Calculated properties

Task: estimate the DFT-r2SCAN result for Al<sub>3</sub>NP<sub>2</sub> [Imm2] (P = 15 GPa).
Answer: cell volume per atom 14.8 A^3/atom

As measured, unstrained HgTe (F-43m) has a volume of 33.50 Å³/atom (diffraction).
Task: estimate the PET-MAD-S 1.6 (machine-learned potential) result for HgTe [F-43m] (-0.5% strain applied along the [110] axis).
Answer: cell volume per atom 35.5 A^3/atom

Q: What does DFT (LDA) give for NaK<sub>2</sub>I<sub>3</sub> [I4/mmm]?
A: The stiffness matrix element C13 is 5.18 GPa, the stiffness matrix element C33 is 47.97 GPa, the stiffness matrix element C44 is 3.79 GPa, the Hill-averaged Poisson ratio is 0.315, the longitudinal wave speed c<sub>L</sub> in a polycrystal is 2.856 km/s and the shear sound speed (polycrystalline) is 1.485 km/s.

Q: What does DD-RSH-CAM give for Cd3SnSe4 [I-42m]?
A: The calculated lowest direct bandgap is 2.360 eV.

Q: What does DFT-HSE06 give for Ge<sub>3</sub>Pb<sub>5</sub> [R3m]?
A: The density of states N(E) averaged over approximately E<sub>F</sub> ± 0.2 eV is 0.176 states/eV per atom.

Task: estimate the DFT (LDA) result for Ca<sub>2</sub>SeH<sub>2</sub> [P-3m1] (remark: without LO-TO splitting).
Answer: highest-frequency Γ mode without LO–TO splitting 966 1/cm

Q: What does BEEF-vdW give for YZrSnC [P-6m2] (on the lattice of ScZrSnC)?
A: The density of states N(E) averaged over approximately E<sub>F</sub> ± 0.2 eV is 0.293 states/eV per atom.

Task: estimate the DFT-HSE06 result for Zr2TiCu [P4/mmm] (+3% biaxial strain in the (100) plane).
Answer: density of states N(E) averaged over approximately E<sub>F</sub> ± 0.2 eV 0.574 states/eV per atom, mean Fermi velocity ⟨v<sub>F</sub>⟩ 3.348 10⁵ m/s, strain energy 18.54 meV per atom and half-trace of the in-plane stress tensor (compression negative) 5.402 GPa

Q: What does DFT-PBEsol give for LuIn<sub>2</sub>AuO<sub>6</sub> [P-1]?
A: The lowest optical-branch frequency at the BZ center (negative for an imaginary mode) is 20.64 1/cm, the relative permittivity ε<sub>r</sub> (electronic contribution, averaged over directions) is 5.934 and the orientationally averaged refractive index in the long-wavelength limit is 2.436.

Q: What does DFT-r2SCAN give for chalcopyrite MgSiP2 [I-42d] (+1.5% shear strain between [100] and [001])?
A: The average nearest-neighbour interatomic distance is 2.323 angstrom, the d<sub>min</sub>(Si–first shell) is 2.248 angstrom and the maximum first-shell Si–neighbour separation r<sub>max</sub> is 2.258 angstrom.

Measurements on SrZnO2 (Pnma) at ambient pressure find a volume of 13.90 Å³/atom (diffraction).
Q: What does DFT-HSE06 give for SrZnO<sub>2</sub> [Pnma] (P = 8 GPa)?
A: The cell volume per atom is 12.8 A^3/atom.

Task: estimate the GFN1-xTB (tight binding) result for Si<sub>2</sub>CN<sub>4</sub> [Aea2] (+2.4% axial strain along [100] at fixed cross-section).
Answer: strain energy 4.610 meV per atom and axial stress under uniaxial loading (tensile positive) 4.247 GPa